DFT results

[HISS] YCd2PO6 (R-3): calculated energy gap = 4.76 eV
[HSEsol] α-NaFeO2-type HfN2Sr, ε_biax = +2% in the (0001) plane: calculated energy gap = 1.20 eV
[SOGGA] AlAs2Bi3In4 (Imm2, No. 44), same cell size and shape as In4AlAs2Sb3: calculated energy gap = 0.00 eV
[HISS] AlIr3V2 (P4/mmm, No. 123): calculated energy gap = 0.00 eV
[HSE06] Al2N4ScY (C2/m, No. 12): calculated energy gap = 1.91 eV
[optB86b-vdW] FeMn4 (I4/m, No. 87), pressurized to 8 GPa: calculated energy gap = 0.00 eV
[r²SCAN] Mg2O4Zr (Pbam, No. 55): calculated energy gap = 4.39 eV
[mBEEF] Al2GaN3 (P3m1, No. 156), pressurized to 1.5 GPa: calculated energy gap = 3.67 eV; vs measured: Al2GaN3 (alloy, P63mc): band gap 4.87 eV (film, optical transmittance and reflectance)